DFT results

Calculations on tetragonal stannic sulfide [I-42d, No. 122] with HSE06 hybrid DFT yield a calculated smallest direct gap of 2.636 eV. When SnS2 (CdI2 type (C6), P-3m1) is measured, the smallest direct gap is 2.88 eV (direct transition, optical absorption).
Calculations on rhombohedral LaInSTe [R3m, No. 160] with DFT (PBE) yield a calculated smallest direct gap of 1.769 eV.
Calculations on monoclinic GeSiO4 [C2, No. 5] (at 12 GPa) with DFT-LDA yield a calculated smallest direct gap of 4.631 eV.
Calculations on monoclinic Cu2PbO2 [C2/c, No. 15] with DFT (PBEsol) yield a calculated smallest direct gap of 0.728 eV. In the lab, it shows a band gap of 1.7 eV (powder, optical measurement).
Calculations on tetragonal Mg2GaVP4 [I-4, No. 82] (+1% equibiaxial strain in (100)) with HSE06 hybrid DFT yield a calculated smallest direct gap of 1.235 eV.
Calculations on trigonal HfSnS2Se2 [P3m1, No. 156] (-3% equibiaxial strain in (0001)) with DFT (PBEsol) yield a calculated smallest direct gap of 1.132 eV.
Calculations on monoclinic Ta3NbSe10 [Pm, No. 6] with r2SCAN meta-GGA yield a calculated smallest direct gap of 1.050 eV.
With GW (G0W0 from PBE), we obtain for stishovite (silicon(IV) oxide) [P42/mnm, No. 136] (uniaxial [110] strain of +2.4%, laterally clamped) a calculated smallest direct gap of 7.410 eV. In experiments on unstrained SiO2 (P42/mnm), the optical gap is 8.75 eV (single crystal, 290 K, optical absorption threshold).
With SCAN, we obtain for trigonal MgZn2O3 [P3m1, No. 156] a calculated smallest direct gap of 1.705 eV. In experiments on MgZn2O3 (alloy, P63mc), the band gap is 3.99 eV (film, optical transmission).
Calculations on tellurobismuthite (dibismuth tritelluride) with r2SCAN+D3(BJ) yield a calculated smallest direct gap of 0.684 eV. As measured, it has a smallest direct gap of 0.18 eV.
Calculations on monoclinic zirconium titanate [Cm, No. 8] with HSE06 hybrid DFT yield a calculated smallest direct gap of 4.863 eV. Experimentally, ZrTiO4 (alloy, Pbcn) has a band gap of 3.65 eV (diffuse reflectance at room temperature).
Calculations on rhombohedral GaAlO3 [R3m, No. 160] with HSE06 hybrid DFT yield a calculated smallest direct gap of 4.524 eV. When GaAlO3 (alloy, R-3c) is measured, the band gap is 6.45 eV (film, XPS energy-loss onset).